Computed values

BiI₃Mg₃ in Pm; PET-OMat-S (machine-learned potential) (remark: without LO-TO splitting); top optical phonon 274 cm-1
lithium stannate in Cmmm, under uniaxial strain of -1.2% in the [100] direction; HSE06 hybrid DFT (remark: without LO-TO splitting); top optical phonon 675 cm-1
orthorhombic nickel monosilicide in Pnma, +2% biaxial strain parallel to (100); GFN1-xTB (tight binding) (remark: doubtful: it relaxed to a cell whose proportions differ from the given one's by over 8%; without LO-TO splitting); top optical phonon 286 cm-1; vs measured: NiSi (Pnma): highest zone-centre phonon 398 cm⁻¹ (film, Raman scattering at room temperature)
scandium monoselenide in P6₃/mmc; vdW-DF-cx; energy of formation -1.7 eV/atom
AuBa₂P in R-3m; WC (remark: doubtful: it includes the strain energy of another functional's geometry); energy relative to the Fm-3m structure 63.82 meV/atom
HgSc₈ZnZr₂ in I4/mmm, under uniaxial strain of +2% in the [110] direction; r2SCAN meta-GGA; lowest optical phonon at the zone centre (negative if imaginary) 58.62 cm⁻¹
FeNi₅ in P-6m2; r2SCAN meta-GGA; density 9.012 g/cm³; mean distance to the nearest neighbour 2.466 Å; lattice constant a 2.466 Å; lattice constant c 12.22 Å; mean distance from the Fe site to its 12 nearest neighbours 2.480 Å
Ca₆O₈Pt in Fm-3m; DFT (PBEsol); calculated smallest direct gap 1.871 eV
Bi4Se3O4 in Amm2; mBJ; hole mass (harmonic mean over directions) 0.531 m_e
BiCuSe₃Sr in P2₁/m; r2SCAN+D3(BJ); volume 26 Å³/atom
AgCuInSc in F-43m; LDA (VWN); density of states within about 0.2 eV of the Fermi level 0.395 states/eV per atom; mean Fermi velocity 5.953 10⁵ m/s
K2Zn2AsSb in P-6m2; DFT (PBEsol); volume 28 Å³/atom
SrLaNO in R3m; PET-OMat-S (machine-learned potential) (remark: without LO-TO splitting); top optical phonon 451 cm-1
AlInK₂Te₄ in I-42m; DFT (PBEsol) (remark: without LO-TO splitting); top optical phonon 296 cm-1
sodium auride in Cmcm; SOGGA11; energy of formation -0.1 eV/atom
YNiAuZn in R3m; r2SCAN+SOC; density of states within about 0.2 eV of the Fermi level 0.531 states/eV per atom; mean Fermi velocity 5.383 10⁵ m/s
Ga4PN3 in Cm; r2SCAN meta-GGA; mean distance from N to its 4 nearest neighbours 2.012 Å; mean distance from P to its 4 nearest neighbours 2.219 Å
AlGaPdRu in Pmmm; r2SCAN meta-GGA; density of states within about 0.2 eV of the Fermi level 0.273 states/eV per atom; mean Fermi velocity 5.920 10⁵ m/s; Drude plasma energy (mean over directions) 4.956 eV; resistivity times mean free path, ρλ (mean over directions) 16.55 10⁻¹⁶ Ω m²
AlK₂Te₄Tl in I-42m; r2SCAN meta-GGA; energy of formation -0.8 eV/atom
A15 iron; WC; net moment 2.3 μB/atom; vs measured: Fe (bcc, Im-3m): saturation moment per atom 2.2 μB
S₂SeTeZn₄ in R3m; DFT (PBEsol); elastic constant C33 122.7 GPa; elastic constant C44 24.90 GPa; Poisson's ratio (Hill average) 0.303; longitudinal speed of sound in a polycrystal 4.567 km/s; transverse speed of sound in a polycrystal 2.426 km/s; elastic Debye temperature 287.8 K
CaO₂P₂Sc₂Sr in Pm; DFT (PBEsol); volume 22 Å³/atom
Al4AsSb3 in Pmm2; r2SCAN meta-GGA; highest zone-centre vibration of the computed cell 354.4 cm⁻¹
Pb3ZnS4 in P4/mmm; TASK (remark: doubtful); mean electron mass 0.37 m_e
MnNbO₇Sc₂ in Cm; r2SCAN meta-GGA; mean distance from the Mn site to its 5 nearest neighbours 1.946 Å
HgNa₂Te₂ in P2₁/m; DFT (PBEsol); density 6.048 g/cm³; mean distance to the nearest neighbour 3.028 Å; lattice constant a 6.279 Å; lattice constant b 3.214 Å; lattice constant c 13.82 Å; β of the conventional cell 98.82 °
Ge₈Pb₃Si₅ in R3m; r2SCAN+rVV10 (remark: doubtful: it includes the strain energy of another functional's geometry); energy of formation 0.2 eV/atom
B3NP2 in Imm2, -3% uniaxial strain along [010]; PBEsol on HSE06 bands + SOC; electron mobility at 300 K (mean over directions) 610.0 cm²/(V s); electron mobility at 300 K (along the stress) 926.5 cm²/(V s); electron mobility at 300 K (across the stress, on average) 451.8 cm²/(V s); hole mobility at 300 K (along the stress) 90.27 cm²/(V s)
copper selenophosphate in I-42m; DFT (PBEsol); shear modulus (Hill average) 28.04 GPa; Young's modulus (Hill average) 74.84 GPa; elastic constant C11 99.96 GPa; elastic constant C12 62.04 GPa; elastic constant C13 64.59 GPa; elastic constant C33 95.36 GPa
BaMg₃O₅Sr in Imm2; r2SCAN meta-GGA; mean electronic relative permittivity 3.575; long-wavelength refractive index (mean over directions) 1.891
Sc4AsSb2Bi in P2/m; r2SCAN meta-GGA; lattice constant a 7.113 Å; lattice constant b 4.100 Å; lattice constant c 7.145 Å; density 5.973 g/cm³; mean distance to the nearest neighbour 2.864 Å; β of the conventional cell 109.3 °
GaInPSb in R3m; MACE-MPA-0 (machine-learned potential); lowest optical phonon at the zone centre (negative if imaginary) 34.16 cm⁻¹